| crystal | space group | case | method | remark | result | lab value |
|---|---|---|---|---|---|---|
| HfO8SiZr2 | No. 65 | - | PBE0 | - | calculated band-gap energy 4.85 eV | - |
| CoIrMnSi | No. 216 | - | PBEsol | - | ΔE_f -0.43 eV per atom | - |
| Au | I4/mmm | - | LDA | - | DOS near E_F (about ±0.2 eV) 0.282 states/eV per atom; Fermi velocity averaged over the Fermi surface 13.93 10⁵ m/s; elastic tensor component C11 182.0 GPa; elastic tensor component C12 188.0 GPa; elastic tensor component C13 191.0 GPa; elastic tensor component C33 230.4 GPa | - |
| CdO2Sn | No. 99 | - | MACE-MPA-0+D3(BJ) (machine-learned potential) | - | atomic volume 16.1 A^3/atom | - |
| MoS2Se2W | No. 6 | (001) plane strained biaxially by +1% | HSE06@PBE | - | calculated smallest valence-to-conduction band gap at the same k-point 1.506 eV | MoS2Se2W (alloy, P63/mmc): optical gap 1.74 eV (nanostructure, UV-Vis absorbance) |
| Co2NiSi6 | No. 164 | - | SevenNet-0 (machine-learned potential) | - | frequency of the lowest Γ-point optical mode (negative values denote imaginary frequencies) 59.22 cm^-1 | - |
| CdO6Sn2Zn | No. 146 | - | PBE0@PBE | - | calculated band-gap energy 3.38 eV | - |
| CoRu | No. 166 | - | LDA | not the ground state; doubtful | atomic volume 11.6 A^3/atom | - |
| As2Cl12Cs4Mn | No. 166 | uniaxial [1-100] strain of +1.5%, laterally clamped | PET-OMat-S+D3(BJ) (machine-learned potential) | - | strain energy E_s 0.610 meV atom⁻¹; uniaxial tensile stress (negative in compression) 0.428 GPa | - |
| lithium hexachloroniobate | No. 148 | - | PBEsol | without LO-TO splitting | highest optical phonon frequency at Γ 362 cm^-1 | - |
| CdMg2O4Zn | No. 12 | (100) plane strained biaxially by -1% | PBEsol | - | strain energy E_s 1.966 meV atom⁻¹; mean in-plane stress (negative in compression) -3.046 GPa | - |
| N3Ta2W | No. 187 | - | PET-OMat-S (machine-learned potential) | without LO-TO splitting | highest optical phonon frequency at Γ 588 cm^-1 | - |
| anti-CdCl2-type cesium monoxide | - | - | RPBE | doubtful: it relaxed to a cell whose proportions differ from the given one's by over 8% | atomic volume 46.9 A^3/atom | volume 33.10 Å³/atom (diffraction) |
| IPW | - | atomically thin sheet, same cell size and shape as WPBr | PET-OMat-S (machine-learned potential) | without LO-TO splitting | highest optical phonon frequency at Γ 324 cm^-1 | - |
| dibarium nitride | No. 166 | - | PET-MAD-S 1.6 (machine-learned potential) | - | atomic volume 34.1 A^3/atom | volume 35.03 Å³/atom (293 K, diffraction) |
| MoO6W | No. 103 | (001) plane strained biaxially by -0.5% | PBEsol | - | calculated smallest valence-to-conduction band gap at the same k-point 0.869 eV | - |